First-principles data

MgMnCo2 (No. 123) was studied in HSE06 (remark: doubtful: it relaxed to a cell whose proportions differ from the given one's by over 8%), where its density of states within about 0.2 eV of the Fermi level equals 0.405 states/eV per atom, its spin polarisation near the Fermi level equals -28.77 %, its shear modulus (Hill average) equals 48.35 GPa, its Young's modulus (Hill average) equals 116.8 GPa, its elastic constant C11 equals 102.0 GPa and its elastic constant C12 equals 55.82 GPa.
C15 ZrCo2 (No. 227) was studied in rSCAN, where its density of states within about 0.2 eV of the Fermi level equals 1.213 states/eV per atom.
Within PBEsol, BaAlAs2O8 (P-3m1) is found to have a volume of 15 Å³/atom.
ordered Ga0.75Al0.25Sb0.25As0.75 (No. 156) was studied in SevenNet-l3i5 (machine-learned potential), where its elastic constant C44 equals 22.84 GPa, its Poisson's ratio (Hill average) equals 0.293, its Vickers hardness (empirical estimate) equals 3.901 GPa, its longitudinal speed of sound in a polycrystal equals 4.288 km/s, its transverse speed of sound in a polycrystal equals 2.318 km/s and its elastic Debye temperature equals 262.9 K.
AlBN2 (No. 8) (-1.5% biaxial strain in the (001) plane) was studied in rev-vdW-DF2, where its volume equals 9 Å³/atom.
CaPtGa6 (No. 123) was studied in PBEsol (remark: without LO-TO splitting), where its top optical phonon equals 257 cm-1.
Sr4ZnCdBi4 (Cm) was studied in PBEsol (remark: doubtful: the gap is so narrow that the bands may be crossed or inverted), where its calculated smallest direct gap equals 0.128 eV.
half-Heusler LuNiSb was studied in PBEsol, where its lattice constant a equals 6.184 Å, its density equals 9.983 g/cm³ and its mean distance to the nearest neighbour equals 2.678 Å. Measurements on it find a = 6.226 Å (295 K, powder X-ray diffraction).
Within PBEsol, Hg7S5Se2 (No. 160) is found to have an elastic constant C44 of 13.13 GPa, a Poisson's ratio (Hill average) of 0.378, a longitudinal speed of sound in a polycrystal of 3.162 km/s, a transverse speed of sound in a polycrystal of 1.401 km/s and an elastic Debye temperature of 158.3 K.
ordered CdSnAs0.5Sb1.5 (No. 5) (+1.5% uniaxial strain along [100]) was studied in r2SCAN (remark: without LO-TO splitting), where its top optical phonon equals 203 cm-1.
Within HSE06, Ta2Ti2CN3 (No. 6) (remark: doubtful: it includes the strain energy of another functional's geometry) is found to have an energy of formation of -1.1 eV/atom.
Within AM05, WRh3 (P63/mmc) is found to have a volume of 14 Å³/atom. As measured, WRh3 (P63/mmc) has a volume of 14.00 Å³/atom (diffraction).
Cd3SnS3Te (No. 160) was studied in r2SCAN+rVV10, where its calculated smallest direct gap equals 1.946 eV.
PtZnSi (No. 216) was studied in PET-MAD-S 1.6 (machine-learned potential) (remark: without LO-TO splitting), where its top optical phonon equals 223 cm-1.
Within PET-MAD-S 1.6 (machine-learned potential), LaCuGa2Al4 (P4/mmm) is found to have an elastic constant C44 of 54.40 GPa, a Poisson's ratio (Hill average) of 0.249, a longitudinal speed of sound in a polycrystal of 5.377 km/s, a transverse speed of sound in a polycrystal of 3.108 km/s and an elastic Debye temperature of 389.5 K.
Within PBEsol, BeHF (No. 24) (-3% biaxial strain in the (100) plane) is found to have a lowest optical phonon at the zone centre (negative if imaginary) of 130.6 cm⁻¹, a mean electronic relative permittivity of 2.226 and a long-wavelength refractive index (mean over directions) of 1.492.
SrAl2Zn2Ga2 (No. 166) (on the lattice of SrMg2Zn2Ga2) was studied in r2SCAN, where its density of states within about 0.2 eV of the Fermi level equals 0.301 states/eV per atom.
Within SCAN0, cesium aluminum hydride (No. 216) is found to have a calculated smallest direct gap of 6.611 eV.
Within r2SCAN, ordered KNa0.5Li0.5Te0.75Se0.25 (No. 42) is found to have a mean distance from Se to its 4 nearest neighbours of 2.819 Å.
Within r2SCAN, ordered Cd0.2Hg0.4Zn0.4Se (No. 119) (+2% biaxial strain in the (001) plane, other dimensions held) is found to have an energy relative to the unstrained cell of 7.416 meV/atom and a mean in-plane stress, positive in tension of 2.146 GPa.
Rb2NaRhH6 (P-3m1) was studied in PBEsol, where its energy of formation equals -0.4 eV/atom.
MgHfN2 (No. 141) (+2.4% uniaxial strain along [100]) was studied in HSE06, where its calculated band gap equals 1.7 eV.
rock-salt magnesium selenide (No. 225) was studied in MACE-MPA-0+D3(BJ) (machine-learned potential), where its volume equals 20 Å³/atom.
Within HSE06, NiRhAl2 (No. 156) (on the lattice of NiCuAl2) is found to have a density of states within about 0.2 eV of the Fermi level of 0.419 states/eV per atom and a mean Fermi velocity of 5.465 10⁵ m/s.
SrCaAsI (No. 160) was studied in HSE12s, where its volume equals 34 Å³/atom.
Within r2SCAN, BaSnSeO6 (No. 149) is found to have a static permittivity of 10.
Within PET-OMAD-S (machine-learned potential), TiAgZnIn (No. 99) is found to have an elastic constant C44 of 52.98 GPa, a Poisson's ratio (Hill average) of 0.328, a longitudinal speed of sound in a polycrystal of 4.317 km/s, a transverse speed of sound in a polycrystal of 2.183 km/s and an elastic Debye temperature of 284.1 K.
Within Stillinger-Weber (force field), Zn6SeSTe4 (I222) (-0.8% biaxial strain in the (010) plane) (remark: doubtful: it relaxed to a cell whose proportions differ from the given one's by over 8%; without LO-TO splitting) is found to have a top optical phonon of 391 cm-1.
KNa2BN2 (No. 139) was studied in DD-r2SCANH, where its calculated band gap equals 4.5 eV.
Within PET-OMAD-S (machine-learned potential), ordered PdAl0.5In1.5 (No. 224) is found to have a volume of 20 Å³/atom.
ordered In0.4Ga0.6Sb (No. 160) was studied in PBEsol (remark: without LO-TO splitting), where its top optical phonon equals 212 cm-1.
Within r2SCAN, BaLa2ZnO5 (I4/mcm) is found to have a static permittivity of 31. As measured, it has a static permittivity of 20.3 (ceramic, at microwave frequency).